r²SCAN run on TiMnGaC (space group P-3m1) finished: mean atomic volume = 12.5 Å³ per atom
r²SCAN run on Li3Rh2Al4 (space group P-3m1) finished: mean atomic volume = 13.7 Å³ per atom
r²SCAN run on Ca3La2Pt2 (space group C2/m) finished: mean atomic volume = 31.0 Å³ per atom
r²SCAN run on calcium disilicide (space group P4_332) finished: mean atomic volume = 21.4 Å³ per atom [experiment: CaSi2 (P-3m1): volume = 22.25 Å³/atom (diffraction)]
r2SCAN+rVV10 run on Ag2NiV2Te6 (space group P-1) finished: mean atomic volume = 26.4 Å³ per atom
r2SCAN+U run on BaLaBiFeO6 (space group Cm) finished: mean atomic volume = 14.3 Å³ per atom
r2SCAN+rVV10 run on KMg2Cd2As3 (space group R-3m) finished: mean atomic volume = 25.2 Å³ per atom
r²SCAN run on CaY2Au4In (space group R-3m) finished: mean atomic volume = 22.0 Å³ per atom
r2SCAN+rVV10 run on Ca4La2Bi3O2 (space group I4/mmm) finished: mean atomic volume = 26.7 Å³ per atom
r²SCAN run on La5Ga2As (space group I4/mcm) finished: mean atomic volume = 28.9 Å³ per atom
r2SCAN+rVV10 run on Cs3RbTl2H6 (space group P-3m1) finished: mean atomic volume = 25.4 Å³ per atom
r²SCAN run on LaAg2GeSi (space group I4mm) finished: mean atomic volume = 20.3 Å³ per atom
r²SCAN run on WMnP2 (space group P6_3/mmc) finished: mean atomic volume = 14.0 Å³ per atom
r²SCAN run on ScRhAu2 (space group P4/mmm) finished: mean atomic volume = 16.5 Å³ per atom
r2SCAN+U+rVV10 run on Tl2WBr4Cl2 (space group C2/m) finished: mean atomic volume = 29.0 Å³ per atom
r2SCAN+rVV10 run on K4La3CeS8 (space group R-3m) finished: mean atomic volume = 28.5 Å³ per atom